AmCsS<sub>4</sub> (P4/nbm, #125) was studied in r2SCAN+rVV10, where its bandgap calculated with spin–orbit coupling (SOC) equals 0.10 eV. Within r2SCAN, AlAu<sub>4</sub>Ge<sub>3</sub>La<sub>2</sub> (P-4m2, #115) (remark: metallic, and in good metals electrons carry most of the heat) is found to have a B/G ratio of 2.55, a longitudinal wave velocity of 3.85 km/s, a v<sub>t</sub> of 1.95 km/s, an average speed of sound of 2.19 km/s, a θ<sub>D</sub> of 237 K and a lower limit of lattice thermal conductivity of 0.57 W/m·K. Ca2In8Al (P4/mmm) was studied in r2SCAN, where its average volume per atom equals 25.7 Å³/atom. Within r2SCAN, Sr<sub>2</sub>CuO<sub>3</sub> (distrontium cuprate) (Immm, #71) is found to have a B/G ratio of 1.78, a longitudinal wave velocity of 5.87 km/s, a v<sub>t</sub> of 3.33 km/s, an average speed of sound of 3.70 km/s, a θ<sub>D</sub> of 452 K and a lower limit of lattice thermal conductivity of 1.2 W/m·K. In experiments on it, the Debye temperature is 441 K (calorimetric, relaxation calorimetry). Within r2SCAN, FeGa<sub>2</sub>Ir<sub>4</sub>Zn (P4/mmm, #123) is found to have a rigidity modulus of 108 GPa, a Young's modulus of 283 GPa, a Poisson ratio of 0.31, a mass density of 15.7 g cm⁻³, a bulk modulus under hydrostatic loading of 250 GPa and an A<sub>U</sub> of 0.19. Within r2SCAN, Au<sub>9</sub>LaPd<sub>3</sub> (C2/m, #12) is found to have an EFG V<sub>zz</sub> (La) of 3.45 ×10²¹ V/m², a La quadrupolar asymmetry parameter η<sub>Q</sub> of 0.47, a modulus of the lanthanum nuclear quadrupole coupling e²Qq/h of 17.2 MHz and a max. NQR freq. (La) of 3.59 MHz. Within r2SCAN+U+rVV10, Br<sub>6</sub>Ga<sub>2</sub>Mn (C2/c, #15) is found to have a mean combined spin moment of each Mn atom and the polarization it induces of 5 μ_B. Within r2SCAN, NbSb (P2<sub>1</sub>3, #198) is found to have a CIELAB lightness L* of 75, an a* of 0.00, a CIELAB b* (+ yellow, − blue) of 5 and a metric chroma C*<sub>ab</sub> of 5. Ag<sub>3</sub>As<sub>2</sub>O<sub>8</sub> (P-1, #2) was studied in r2SCAN, where its ρλ along the worst axis equals 270 ×10⁻¹⁶ Ω m² and its transport spin polarization P<sub>t</sub> equals -100 %. Within r2SCAN+rVV10, Ta<sub>2</sub>Te<sub>6</sub>W (C2/m, #12) is found to have an average volume per atom of 26.5 Å³/atom. Within r2SCAN, La2PtZn3Al4 (P-4m2) is found to have an imaginary part of the dielectric constant due to interband transitions at 3 eV of 12 and an imaginary part of the dielectric constant due to interband transitions at 5 eV of 8.2. Within r2SCAN+rVV10 shifted to the HSE06 gap, C<sub>8</sub>H<sub>5</sub>Mn<sub>2</sub>NO<sub>8</sub> (P-1, #2) is found to have a refractive index n (λ → ∞) of 1.78, an electronic contribution to the dielectric constant of 3.16, an optical constant n at 589 nm of 1.84, a birefringence Δn at long wavelengths of 0.279, a birefringence (λ = 589 nm) of 0.324 and a direct absorption onset at α = 1 μm⁻¹ of 2.29 eV. Within r2SCAN, Al<sub>5</sub>O<sub>8</sub> (P6<sub>3</sub>mc, #186) is found to have an Al 3p electron count per atom (filled states) of 0.7, a normalized first moment of the occupied Al 3p projected density of states about E<sub>F</sub> of -4.19 eV, an O 2p electron count per atom (filled states) of 5.1 and a normalized first moment of the occupied O 2p projected density of states about E<sub>F</sub> of -3.06 eV. Al<sub>2</sub>Ga (Pnma, #62) was studied in r2SCAN, where its elastic constant C<sub>11</sub> equals 103 GPa, its elastic constant C<sub>12</sub> equals 71.2 GPa, its elastic constant C<sub>13</sub> equals 60.6 GPa, its elastic constant C<sub>22</sub> equals 116 GPa, its elastic constant C<sub>23</sub> equals 72.1 GPa and its elastic constant C<sub>33</sub> equals 101 GPa. Within r2SCAN, CoRu<sub>2</sub>Sc<sub>4</sub>Sn (R-3m, #166) is found to have a rigidity modulus of 51.9 GPa, a Young's modulus of 136 GPa, a Poisson ratio of 0.31, a mass density of 6.61 g cm⁻³, a bulk modulus under hydrostatic loading of 118 GPa and an A<sub>U</sub> of 0.19. Within r2SCAN, MnIr5 (Amm2) is found to have a rigidity modulus of 141 GPa, a Young's modulus of 368 GPa, a Poisson ratio of 0.30, a mass density of 20 g cm⁻³, a bulk modulus under hydrostatic loading of 314 GPa and an A<sub>U</sub> of 0.48. Within r2SCAN+rVV10, BiRbTe<sub>3</sub>Zn (P2<sub>1</sub>/m, #11) is found to have a NN Zn–Te separation of 2.64 Å, a NN Bi–Te separation of 2.98 Å and a NN Rb–Te separation of 3.67 Å. Within r2SCAN, Ca<sub>3</sub>Ga<sub>4</sub>Rh<sub>2</sub> (C2/m, #12) is found to have a Rh 4d electron count per atom (filled states) of 8.5, a normalized first moment of the occupied Rh 4d projected density of states about E<sub>F</sub> of -2.33 eV, a Ga 4s electron count per atom (filled states) of 1.3, a normalized first moment of the occupied Ga 4s projected density of states about E<sub>F</sub> of -6.27 eV, a Ga 4p electron count per atom (filled states) of 2.5 and a normalized first moment of the occupied Ga 4p projected density of states about E<sub>F</sub> of -2.16 eV. Within r2SCAN+U+rVV10, Cl<sub>8</sub>CrPb<sub>2</sub>Sr (P2/m, #10) is found to have an energy above hull (E<sub>hull</sub>) of 85 meV per atom, a mass density of 3.98 g cm⁻³ and a DFT+SOC formation energy of -1.610 eV per atom. Within r2SCAN, Ca<sub>7</sub>N<sub>2</sub>PbTl<sub>2</sub> (Cmmm, #65) is found to have a Ca 3d partial density of states at the Fermi level per eV per Ca atom of 0.24, a Tl 6s partial density of states at the Fermi level per eV per Tl atom of 0.018, a Tl 6p partial density of states at the Fermi level per eV per Tl atom of 0.81, a Pb 6s partial density of states at the Fermi level per eV per Pb atom of 0.004, a Pb 6p partial density of states at the Fermi level per eV per Pb atom of 1.05 and a N 2p partial density of states at the Fermi level per eV per N atom of 0.089. GaP<sub>2</sub>S<sub>3</sub>Sc<sub>6</sub> (C2/m, #12) was studied in r2SCAN, where its P 3p electron count per atom (filled states) equals 4.1, its normalized first moment of the occupied P 3p projected density of states about E<sub>F</sub> equals -3.40 eV, its S 3p electron count per atom (filled states) equals 4.8 and its normalized first moment of the occupied S 3p projected density of states about E<sub>F</sub> equals -5.07 eV. Within r2SCAN+rVV10 shifted to the HSE06 gap, C<sub>15</sub>H<sub>12</sub>N<sub>2</sub>O (P-1, #2) is found to have a refractive index n (λ → ∞) of 1.84, an electronic contribution to the dielectric constant of 3.38, an optical constant n at 589 nm of 1.91, a birefringence Δn at long wavelengths of 0.335, a birefringence (λ = 589 nm) of 0.407 and an Abbe number of 15. Within r2SCAN, GeLaRh<sub>2</sub>Sb (P4/nmm, #129) is found to have a CIELAB lightness L* of 71, an a* of 5, a CIELAB b* (+ yellow, − blue) of -2 and a metric chroma C*<sub>ab</sub> of 6. Within r2SCAN+rVV10, Br<sub>2</sub>F<sub>4</sub>Rb<sub>2</sub>Sn (I4/mmm, #139) is found to have a NN Sn–F separation of 1.99 Å, a NN Sn–Br separation of 2.56 Å and a NN Rb–F separation of 3.28 Å. Within HSE06, AgCl<sub>6</sub>NaRu (P-31c, #163) is found to have a calculated energy gap of 1.43 eV. KNdW<sub>2</sub>O<sub>8</sub> (potassium neodymium tungstate) (C2/m, #12) was studied in r2SCAN shifted to the HSE06 gap (remark: 4f levels left out), where its direct absorption onset at α = 1 μm⁻¹ equals 5.31 eV, its calculated absorption onset relative to the band gap equals 0.13 eV, its direct absorption onset at α = 10 μm⁻¹ equals 5.47 eV, its coefficient of direct absorption for 589 nm light equals 0.00 per μm and its ideal solar conversion efficiency of a 0.5 micron thick PV cell without phonon-assisted absorption equals 0.0 %. Bi<sub>4</sub>Ca<sub>12</sub>N<sub>3</sub>P (Im-3m, #229) was studied in r2SCAN+rVV10, where its rigidity modulus equals 45.6 GPa, its Young's modulus equals 107 GPa, its Poisson ratio equals 0.17, its mass density equals 4.64 g cm⁻³, its bulk modulus under hydrostatic loading equals 54.7 GPa and its A<sub>U</sub> equals 0.05. Within r2SCAN, BiNi<sub>6</sub>Y<sub>12</sub> (Im-3, #204) is found to have a mean Bader charge on nickel atoms of -1.92 e and a mean Bader charge on bismuth atoms of -2.06 e. Within HSE06, CuFeS<sub>4</sub> (P2/m, #10) is found to have a maximum absolute local magnetic moment on Fe (atomic-sphere integration) of 0.27 μ_B and a maximum absolute local magnetic moment on Cu (atomic-sphere integration) of 0.18 μ_B. SrCaN (R3m) was studied in r2SCAN+rVV10, where its Drude plasma energy ħΩ_p equals 2.72 eV, its RMS Fermi velocity equals 5.20 ×10⁵ m/s, its product of resistivity and mean free path equals 34.5 ×10⁻¹⁶ Ω m², its minimum plasma frequency equals 0.94 eV, its ω<sub>p</sub>,max equals 3.27 eV and its resistivity × MFP along the best axis equals 23.9 ×10⁻¹⁶ Ω m². Within r2SCAN+U+rVV10, triclinic RbAg2MoBr8 (P-1, No. 2) is found to have an average Bader volume of Rb of 27.9 Å³, an average Bader volume of Ag of 20.4 Å³, an average Bader volume of Mo of 14.4 Å³ and an average Bader volume of Br of 32.9 Å³. Within r2SCAN, ordered Pd<sub>3</sub>Ga<sub>0.5</sub>Al<sub>0.5</sub> (Cmmm, #65) is found to have a rigidity modulus of 59.8 GPa, a Young's modulus of 161 GPa, a Poisson ratio of 0.34, a mass density of 10.4 g cm⁻³, a bulk modulus under hydrostatic loading of 171 GPa and an A<sub>U</sub> of 0.38.